Experiment gives BaZr0.5Sn0.5O3 (alloy, Pm-3m) a band gap of 4.2 eV (UV-vis diffuse reflectance at room temperature). PBE predicts that barium tin zirconium oxide (Ba₂SnZrO₆) (space group P4/mmm) has a calculated band gap of 2.9 eV.
LDA predicts that WMoSe₂Te₂ (space group Pm) has a calculated band gap of 0.0 eV.
vdW-DF-cx gives Hf₆C₅N (space group P3̄m1) a calculated band gap of 0.0 eV.
r2SCAN predicts that AgAu4Pd (space group P-6m2) (at 3 GPa) has a calculated band gap of 0.0 eV.